According to r²SCAN, Cu3Mg2TaO6 [C2/m] has a volume of 12 Å³/atom.
At the r²SCAN level, orthorhombic HfGeNbN4 [#20] shows a volume of 12 Å³/atom.
In experiments on ZnTa2O6 (Pbcn), the volume is 11.32 Å³/atom (diffraction). According to r²SCAN, trirutile ZnTa2O6 has a volume of 11 Å³/atom.
According to r²SCAN, cubic niobium rhodium germanide (Nb12RhGe3) [#202] has a volume of 17 Å³/atom.
At the r2SCAN+rVV10 level, monoclinic Au2SbAsTe2 [#9] shows a volume of 26 Å³/atom.
When ScSe (Fm-3m) is measured, the volume is 20.09 Å³/atom (diffraction). At the r²SCAN level, hexagonal scandium selenide (ScSe) [#194] shows a volume of 21 Å³/atom.
According to r²SCAN, tetragonal cesium zinc phosphide (CsZn2P2) [#139] has a volume of 24 Å³/atom.
At the r²SCAN level, orthorhombic Sr2CaTi3Pd6Sb6 [#43] shows a volume of 23 Å³/atom.
According to r²SCAN, CaPr2Y2Zn3 [P4/mmm] has a volume of 28 Å³/atom.
According to r²SCAN, tetragonal nickel gallium arsenide (Ni14GaAs) [#123] has a volume of 11 Å³/atom.
At the r²SCAN level, orthorhombic zinc beryllium telluride (ZnBe3Te4) [#31] shows a volume of 24 Å³/atom.
According to r²SCAN, monoclinic magnesium titanium vanadium nitride (Mg3TiVN5) [#4] has a volume of 12 Å³/atom.
According to r2SCAN+rVV10, CsKSn2O3 [R-3m] has a volume of 24 Å³/atom.
At the r²SCAN level, rhombohedral strontium magnesium molybdenum oxide (SrMg2Mo3O12) [#167] shows a volume of 17 Å³/atom.
At the r²SCAN level, monoclinic Tc-Ni compound Tc9Ni [#11] shows a volume of 14 Å³/atom.
At the r2SCAN+D4 level, orthorhombic Ge7S8 [#44] shows a volume of 25 Å³/atom.
According to r²SCAN, ZnSc2O4 spinel has a volume of 12 Å³/atom.
According to r²SCAN, tetragonal Ca2LuO2N [#139] has a volume of 14 Å³/atom.
At the r²SCAN level, tetragonal calcium yttrium copper oxide (CaYCu2O4) [#139] shows a volume of 12 Å³/atom.
According to r²SCAN, orthorhombic Ni-Be-Al compound NiBe2Al4 [#63] has a volume of 13 Å³/atom.
According to r²SCAN, tetragonal tantalum nickel boride (TaNi2B2) [#139] has a volume of 10 Å³/atom.
According to r²SCAN, tetragonal silver zinc aluminum telluride (AgZn2AlTe4) [#121] has a volume of 30 Å³/atom.
According to r²SCAN, MgZr4N6 [C2/m] has a volume of 13 Å³/atom.
At the r²SCAN level, Ge2N2Te [Cmc21] shows a volume of 18 Å³/atom.